| crystal | space group | case | measured | method | remark | result |
|---|---|---|---|---|---|---|
| Ba2Ni2Cu intermetallic | P6_3mc | - | - | linear response in r2SCAN | - | electron-phonon coupling λ in r2SCAN, with any correction for spin-orbit coupling 0.27 |
| Sc8O6N | Fm-3m | spin-orbit: if heavy | - | linear response in r2SCAN | - | electron-phonon coupling λ 0.53 |
| Sc2S3 (scandium sulfide) | C2/m | - | Sc2S3 (Fddd): band gap = 2.8 eV | HSE06 | - | calculated least direct gap 1.52 eV |
| MgAl2As2 (magnesium aluminum arsenide) | R-3m | - | - | r²SCAN | - | bulk modulus 68 GPa |
| Cs4Pt3S5 (cesium platinum sulfide) | R-3 | - | - | r²SCAN | - | net moment 0.00 μB/atom |
| BiSn3Te2 (bismuth tin telluride) | P-3m1 | (0001) slab | - | r2SCAN+rVV10 | - | surface energy 0.24 J/m2 |
| Ba2LaGaO5 (barium lanthanum gallium oxide) | P2_1/c | - | - | r²SCAN | - | shear modulus 34 GPa; Young's modulus 89 GPa |
| SrMg5 | P6/mmm | - | - | r²SCAN | - | bulk modulus 31 GPa |
| MgNb4O10 (magnesium niobium oxide) | P1 | - | - | r²SCAN | - | calculated band gap 0.54 eV |
| HgCs2SbCl6 | Fm-3m | - | - | r2SCAN+rVV10, from the Fermi surface | - | mean plasma frequency 2.54 eV |
| Au2Bi3 intermetallic | P6_3/mmc | (11-20) slab | - | r2SCAN+rVV10 | - | surface energy 0.61 J/m2 |
| Mg2SbN3 | Imm2 | (112) slab | - | r²SCAN | may be polar | surface energy 1.78 J/m2 |
| BeGeN2 | Pmc21 | - | - | HSE06 | - | volume 9.1 Å³/atom |
| PbSnGeSe3 | P3m1 | - | - | r2SCAN+rVV10 | - | energy of formation -0.41 eV/atom |
| RbZnCl3 (rubidium zinc chloride) | Cmcm | - | - | r²SCAN | - | density 2.87 g/cm³; energy above competing phases 43 meV/atom; cohesive energy 2.95 eV/atom |
| V6Si5 (vanadium silicide) | Ibam | - | - | r²SCAN | - | bulk modulus 179 GPa |
| C10H17 | P-1 | (110) slab | - | r2SCAN+rVV10 | - | ionization energy 5.00 eV |
| Bi2SnTe4 | R-3m | - | - | r2SCAN+rVV10 | - | shear modulus 21 GPa; Young's modulus 51 GPa |
| BeSr2Si2O7 | P-42_1m | - | - | r²SCAN | - | density 3.90 g/cm³; energy above competing phases 2 meV/atom; cohesive energy 6.27 eV/atom |
| Li6RhH8 (lithium rhodium hydride) | Fm-3m | - | - | r²SCAN | - | density 1.97 g/cm³; energy above competing phases 14 meV/atom; cohesive energy 2.70 eV/atom; states at Fermi level 0.09 per eV per atom |
| TaW2As3 | P-6m2 | - | - | r2SCAN+rVV10 | - | density 13.05 g/cm³; energy above competing phases 169 meV/atom; cohesive energy 5.86 eV/atom; states at Fermi level 0.50 per eV per atom |
| Er2CoB6 (erbium cobalt boride) | P4/mbm | - | - | r²SCAN | - | bulk modulus 190 GPa |
| fluorite-type LaH2 | Fm-3m | - | volume = 15.00 Å³/atom (diffraction) | r²SCAN | - | volume 15.2 Å³/atom |
| BaPtH3 (barium platinum hydride) | I4/mmm | - | - | r2SCAN+rVV10 | - | density 8.29 g/cm³; cohesive energy 3.73 eV/atom |
| Ru3Ti3AsP2 | P-62m | (11-20) slab | - | r2SCAN+rVV10 | - | surface energy 2.26 J/m2 |
| ScTi2Ru3 intermetallic | P4/mmm | (103) slab | - | r²SCAN | - | surface energy 2.61 J/m2 |
| Sr2Fe2O5 (strontium iron oxide) | Pbam | - | Sr2Fe2O5 (Ima2): band gap = 2.0 eV (film, optical transmission edge) | HSE06 | - | calculated band gap 3.74 eV |
| HfGe2N4 | P-3m1 | - | - | HSE06 | - | calculated least direct gap 2.61 eV |
| ZrSiO4 | I41/amd | - | highest zone-centre phonon = 1008 cm⁻¹ (zircon, tetragonal, Raman spectroscopy) | harmonic phonons in HSE06 (as a correction to r2SCAN's) | - | lowest optical phonon at Γ (negative if imaginary) by HSE06 146 cm⁻¹; highest phonon at Γ without the LO shift by HSE06 1019 cm⁻¹; lowest phonon among the waves that double the cell (negative if imaginary) by HSE06 102 cm⁻¹; most imaginary phonon (negative, or 0 if there is none) by HSE06 0 cm⁻¹; highest phonon by HSE06 1116 cm⁻¹; mean phonon frequency by HSE06 481 cm⁻¹ |
| Pa3Ir3Sb4 (protactinium iridium antimonide) | I-43d | - | - | HSE06 | - | calculated least direct gap 1.20 eV; calculated band gap with spin-orbit coupling 0.91 eV |
| ScMgRhSn intermetallic | F-43m | - | - | r²SCAN | - | volume 17.7 Å³/atom |
| chalcopyrite ZnGeN2 | - | temperature: 300, grain: 20 | - | r²SCAN | - | lattice thermal conductivity along c at 300 K by the Boltzmann equation in r2SCAN 69.22 W/(m K) |